formula & space group & method & result & measured \\
\hline
Bi4O7 & P-1 & DFT-r2SCAN & hydrostatic pressure coefficient of the energy gap -5.1 meV/GPa; calculated V(dE_g/dV) 0.39 eV; calculated direct-gap volume deformation potential aV 1.45 eV; bulk modulus under hydrostatic loading 75.9 GPa & bulk modulus = 101 GPa (synchrotron powder XRD in a diamond anvil cell) \\
La2Zn4GaSi3 & P-4m2 & DFT-r2SCAN & Zn–Si nearest-neighbor distance 2.42 Å; Zn–Ga nearest-neighbor distance 2.53 Å; La–Zn nearest-neighbor distance 3.27 Å & - \\
Zr2Ni2Rh4B & I4/mmm & DFT-r2SCAN & free-carrier plasma frequency 3.19 eV; RMS Fermi velocity 3.06 ×10⁵ m/s; bulk resistivity × electron mean free path 17.9 ×10⁻¹⁶ Ω m²; minimum plasma frequency 2.76 eV; ωp,max 3.38 eV; ρλ along the most favorable axis 16.0 ×10⁻¹⁶ Ω m² & - \\
La8PdAg2 & C2/m & DFT-r2SCAN & La–Ag nearest-neighbor distance 3.03 Å; La–Pd nearest-neighbor distance 3.11 Å & - \\